| Crystal | Symmetry | System | measured | Method | Remark | Result |
|---|---|---|---|---|---|---|
| HfTiN2 | P-3m1 | - | - | DFT (PBE) | - | calculated E_gap 0.00 eV |
| Pt | Fm-3m | - | volume = 15.08 Å³/atom (diffraction) | DFT (PBEsol) | - | average volume per atom 15.0 Å³ per atom |
| O4PbSn3 | - | sheet, in-plane uniaxial ε = -0.8%, ⊥ shortest lattice translation | - | PET-MAD-S 1.6 (machine-learned potential) | - | lowest zone-centre optic mode frequency (negative when imaginary) 62.44 1/cm |
| Br2La | - | sheet, strained +2% along both in-plane axes | - | DFT (PBE) | - | calculated E_gap 0.00 eV |
| CdZnSSe | Pmm2 | +2.25% biaxial strain in the (100) plane | Cd0.5Zn0.5S0.5Se0.5 (wurtzite, P63mc): band gap = 2.43 eV (film, 300 K, optical transmission) | r2SCAN meta-GGA | - | calculated minimum vertical band gap 1.208 eV |
| CdMg3S4 | P3m1 | - | - | DFT (PBEsol) | - | mh* (harmonic average over directions) 0.595 mₑ |
| LaLuAl2O6 | R32 | at 8 GPa | - | SevenNet-0 (machine-learned potential) | - | average volume per atom 10.2 Å³ per atom |
| TaTiO4 | P-421m | on the lattice of TaNbO4 | - | DFT (PBEsol) | doubtful | average DOS within approximately ±0.4 eV of the Fermi level 0.457 states/eV per atom; electron spin polarization in an energy window around EF 15.51 % |
| Co7Fe2Pd | P3m1 | - | - | DFT (PBE) | - | average DOS within approximately ±0.2 eV of the Fermi level 1.057 states/eV per atom; electron spin polarization in an energy window around EF -66.47 %; maximum site-projected spin moment 2.460 μ_B |
| BrCo2N | P3m1 | - | - | DFT (PBE) | doubtful | average volume per atom 14.7 Å³ per atom |
| wurtzite InSb | - | - | - | r2SCAN meta-GGA | - | lowest zone-centre optic mode frequency (negative when imaginary) 32.15 1/cm |
| CoGe2Ni3Si2 | Pm | - | - | DFT (PBEsol) | - | shortest bond length from Co to its first coordination sphere 2.276 Å; longest center-to-vertex distance in the Co coordination polyhedron 2.823 Å |
| NiSc3Si3 | C2/m | (001) in-plane biaxial strain of -4.5% | - | DFT (PBEsol) | - | average DOS within approximately ±0.4 eV of the Fermi level 0.599 states/eV per atom; E_strained − E_unstrained 56.31 meV atom⁻¹; average in-plane stress (tensile positive) -12.77 GPa |
| CdS2Zn | Cm | - | - | DFT (PBEsol) | - | average volume per atom 21.9 Å³ per atom |
| Mo2N3Ta | P-6m2 | under uniaxial strain of -1% in the [0001] direction | - | DFT (PBEsol) | - | average DOS within approximately ±0.4 eV of the Fermi level 0.398 states/eV per atom; E_strained − E_unstrained 2.166 meV atom⁻¹; σ (uniaxial, tension positive) -7.219 GPa |
| trigonal Ge2Sb2Te5 | - | under uniaxial strain of -0.5% in the [1-100] direction | - | rev-vdW-DF2 | - | average volume per atom 30.1 Å³ per atom |
| AlCoNi | P3m1 | - | - | DFT (PBE) | - | average DOS within approximately ±0.2 eV of the Fermi level 1.331 states/eV per atom; Fermi velocity averaged over the Fermi surface 2.035 10⁵ m/s; electron spin polarization in an energy window around EF -67.95 %; maximum site-projected spin moment 1.185 μ_B |
| BaSrZr2O6 | I-42m | - | - | SCAN | - | calculated minimum vertical band gap 4.081 eV |
| dhcp Pd | P63/mmc | - | Pd (fcc, Fm-3m): bulk modulus = 189 GPa | GFN1-xTB (tight binding) | - | K0 148 GPa |
| cubic BaZrO3 | Pm-3m | - | volume = 14.73 Å³/atom (diffraction) | DFT (PBE) | - | average volume per atom 15.1 Å³ per atom |
| AgHF2 | R-3m | - | - | DFT (PBEsol) | - | G_VRH 2.98 GPa; Young's modulus (Voigt–Reuss–Hill average) 8.75 GPa; elastic constant C11 46.74 GPa; elastic constant C12 41.52 GPa; elastic constant C13 49.51 GPa |
| AsBrK2Li2 | R3m | - | - | PET-MAD-S 1.6 (machine-learned potential) | - | average volume per atom 33.7 Å³ per atom |
| LiOPS | P3m1 | - | - | PET-OMat-S (machine-learned potential) | - | lowest zone-centre optic mode frequency (negative when imaginary) -276.6 1/cm |
| CrNbO4 | Cmmm | ferromagnetic | - | DFT (PBE) | - | magnetic moment per atom 0.50 μB per atom |
| BaPtSb | P-6m2 | - | a = 4.535, c = 4.884 Å (ordered AlB2 type) | DFT (PBEsol) | - | lattice parameter along the a axis 4.537 Å; density ρ 8.736 g/cm³; average nearest-neighbor distance ⟨dNN⟩ 2.935 Å |
| Au2GeSiSr2 | Pmm2 | same cell size and shape as Sr2Cu2SiGe | - | DFT (PBE) | - | calculated E_gap 0.00 eV |
| SnGe2SiO8 | P2/m | -0.5% biaxial strain in the (001) plane | - | HSE06@PBE | - | calculated E_gap 3.67 eV |
| AlAuS2 | P63/mmc | - | - | mBJ | - | CBM effective mass 0.35 mₑ |
| AuGaTe2 | C2/m | - | - | DFT (PBE) | - | average DOS within approximately ±0.2 eV of the Fermi level 0.537 states/eV per atom; Fermi velocity averaged over the Fermi surface 8.120 10⁵ m/s |
| Co4MgO8Zn | F-43m | - | - | DFT (PBEsol) | - | density ρ 5.719 g/cm³; average nearest-neighbor distance ⟨dNN⟩ 1.913 Å; lattice parameter along the a axis 8.076 Å; mean Co-site bond distance (CN = 6) 1.908 Å |
| Fe4HfSc | F-43m | - | - | DFT (PBEsol) | - | lattice parameter along the a axis 6.857 Å; density ρ 9.206 g/cm³; average nearest-neighbor distance ⟨dNN⟩ 2.563 Å |
| Ni3Zn4 | C2/m | - | - | MACE-MPA-0 (machine-learned potential) | - | average volume per atom 14.6 Å³ per atom |